With SCAN, we obtain for an Al(Hg) center (next to 3 S and 1 Se) in monoclinic Hg₂Zn₃S₂Se₃ (#8) (1/6 substitution) (remark: doubtful: it includes the strain energy of another functional's geometry) a substitution energy of -1.52 eV.
Calculations on orthorhombic W₂MoSi₆ (#71) with PET-OMAD-S (machine-learned potential) yield a volume of 13.3 Å³/atom.
Calculations on orthorhombic RuNiSi₂(100) (#31) (film 6.0 angstroms in thickness) with r2SCAN+rVV10 yield a work function of 4.80 eV.
Calculations on a Mo(V) center in orthorhombic CrVO₄ (#63) (x_Mo = 25%) with DFT (PBE) yield a net spin moment of the cell of 12.9 μB and a largest spin moment on one atom of 2.401 μB.
Calculations on monoclinic AlGaV₂Se₈ (#5) with PET-MAD-S 1.6 (machine-learned potential) yield a volume of 27.0 Å³/atom.
With DFT (PBE), we obtain for the (11-20) surface of VMoN2 (P-6m2) (5.6 Å film) a mean distance to the nearest neighbour of 2.006 Å, a distance between the film's outermost nuclei of 4.044 Å and a shortest distance between two atoms of 1.935 Å.
Calculations on orthorhombic Cs₃HF₂ (#71) with SevenNet-l3i5 (machine-learned potential) yield a lowest optical phonon at the zone centre (negative if imaginary) of 34.10 cm⁻¹.
With LDA (VWN), we obtain for trigonal SiAl₂(10-10) (#164) (film 12.3 angstroms in thickness) (remark: doubtful: it includes the strain energy of another functional's geometry) a surface energy of 1.04 J/m2.
Calculations on tetragonal FeO (#131) with DFT (r2SCAN) (remark: not the ground state; doubtful: it includes the strain energy of another functional's geometry) yield a formation energy of -1.07 eV/atom. Experiment gives FeO (wüstite, Fm-3m) a formation enthalpy of -272 kJ/mol (298.15 K, actual composition about Fe0.95O).
Calculations on Heusler Co₂MnSi (#225) with DFT (PBEsol) yield a volume of 10.7 Å³/atom. In the lab, it shows a volume of 11.09 Å³/atom (diffraction).
Calculations on Sc2AlGaO6 (R3) with DFT (PBE) yield a formation energy of -2.93 eV/atom.
Calculations on orthorhombic Ca₂CuO₃ (#71) with DFT (PBEsol) yield a density of states within about 0.2 eV of the Fermi level of 0.117 states/eV per atom.
Calculations on trigonal GaAl₂P₃(11-20) (#156) (film 7.7 angstroms in thickness) with DFT (PBEsol) yield a surface energy of 0.94 J/m2.
Calculations on P substituting for C in Si3C (P3m1) (25% P) with DFT (r2SCAN) yield a density of states within about 0.4 eV of the Fermi level of 0.148 states/eV per atom.
Calculations on a neutral Ge vacancy (site 1 of 2) in Ge3SiO8 (P2/m) (48-atom cell, from the pure elements) with DFT-LDA (remark: doubtful: it includes the strain energy of another functional's geometry) yield a formation energy of 12.08 eV.
With optB86b-vdW+U, we obtain for tetragonal TiWO₄(100) (#119) (film 7.8 angstroms in thickness) a density of states within about 0.2 eV of the Fermi level of 0.147 states/eV per atom.